DFT results

| formula | space group | system | expt. | method | remark | result |
|---|---|---|---|---|---|---|
| half-Heusler NiHfSi | - | biaxial ε∥ = +3%, (001) plane | - | PBEsol | - | electron effective mass 0.80 m_e |
| beta-tin nitride | No. 176 | P63 before optimization | Sn3N4 (γ, spinel, Fd-3m): density 7.42 g/cm³ | r2SCAN | - | density 5.859 g/cm³; mean distance to the nearest neighbour 2.032 Å; lattice constant a 8.856 Å; lattice constant c 3.440 Å; shortest distance from Sn to another atom 2.028 Å |
| cubic BST50 | No. 225 | - | - | CHGNet 0.3.0 (machine-learned potential) | - | lowest optical phonon at the zone centre (negative if imaginary) -176.9 cm⁻¹ |
| 1T-titanium diselenide | - | - | density 5.26 g/cm³ (hexagonal), a = 3.536, c = 6.021 Å (1T, powder X-ray diffraction) | PBE+D3(BJ) | - | density 5.546 g/cm³; mean distance to the nearest neighbour 2.542 Å; lattice constant a 3.482 Å; lattice constant c 5.871 Å; mean distance from the Ti site to its 6 nearest neighbours 2.542 Å |
| rhombohedral Co4SiGe3 | No. 146 | +3% (0001) biaxial strain, out-of-plane dimension fixed | - | PBEsol | - | energy relative to the unstrained cell 27.55 meV/atom; mean in-plane stress, positive in tension 11.64 GPa |
| rock-salt PbSe | Fm-3m | at 2 GPa | PbSe (Fm-3m) at ambient pressure: volume 28.71 Å³/atom (diffraction) | vdW-DF2 | - | volume 32 Å³/atom |
| cubic GaNi2Mg | No. 225 | - | - | LDA | - | theoretical band gap 0.0 eV |
| R8 Ge | R-3 | - | Ge (Fd-3m): volume 22.64 Å³/atom (298 K, diffraction) | SevenNet-0 (machine-learned potential) | doubtful | volume 22 Å³/atom |
| rhombohedral NbZr2HfN4 | No. 160 | uniaxial [0001] strain of +1.5%, laterally clamped | - | MACE-MPA-0 (machine-learned potential) | - | energy relative to the unstrained cell 3.152 meV/atom; uniaxial stress, positive in tension 5.624 GPa |
| Na2TaNbO6 | P4/mmm | - | - | optB88-vdW | - | volume 13 Å³/atom |
| trigonal AuSbAsBr | No. 156 | under 2 GPa | - | r2SCAN+rVV10 | - | density of states within about 0.4 eV of the Fermi level 0.414 states/eV per atom |
| orthorhombic Sn3HfO8 | No. 65 | - | - | LDA | - | theoretical smallest direct gap 1.489 eV |
| rhombohedral Ti8C5 | No. 166 | +1% (11-20) biaxial strain, out-of-plane dimension fixed | - | r2SCAN+D3(BJ)-ATM | - | theoretical band gap 0.0 eV |
| monoclinic Ge6SeTe5 | No. 8 | biaxial ε∥ = +2%, (001) plane | - | GW (G0W0@PBE) | - | theoretical band gap 0.4 eV |
| orthorhombic CuVO4 | No. 74 | - | - | PBE | - | volume 12 Å³/atom |
| tetragonal AlBiHgTe4 | No. 82 | - | - | PBEsol | - | theoretical band gap 0.2 eV |
| tetragonal Sn6CeLu | No. 123 | - | - | PBE | - | theoretical band gap 0.0 eV |
| cubic NiVSi | No. 216 | biaxial ε∥ = +4.5%, (111) plane | - | LDA (VWN) | - | density of states within about 0.2 eV of the Fermi level 1.395 states/eV per atom; mean Fermi velocity 1.299 10⁵ m/s; spin polarisation near the Fermi level 78.02 %; largest spin moment on one atom 0.703 μB |
| trigonal Sr2GeTiO6 | No. 164 | in the unit cell of Sr2GeMnO6 | - | BLYP | - | theoretical band gap 2.5 eV |
| orthorhombic Al2InPAs2 | No. 44 | - | - | HSE06@PBE | - | theoretical band gap 2.1 eV |
| LiZr2NiIn | Cmmm | -1% biaxial strain in the (001) plane | - | PBE | - | lattice constant a 10.03 Å; lattice constant b 10.32 Å; lattice constant c 3.543 Å; density 6.573 g/cm³; mean distance to the nearest neighbour 2.635 Å; shortest distance from Zr to its first shell of neighbours 2.562 Å |
| Ni4Si3Ge | Pm | -0.75% biaxial strain in the (010) plane | - | GFN1-xTB (tight binding) | doubtful: it relaxed to a cell whose proportions differ from the given one's by over 8% | volume 14 Å³/atom |
| orthorhombic Ta2AsP | No. 44 | - | - | PBEsol | - | density of states within about 0.2 eV of the Fermi level 0.142 states/eV per atom |
| monoclinic Ga2In6Se5S3 | No. 6 | biaxial ε∥ = -2.4%, (001) plane | - | PBE+D3(BJ) | - | volume 26 Å³/atom |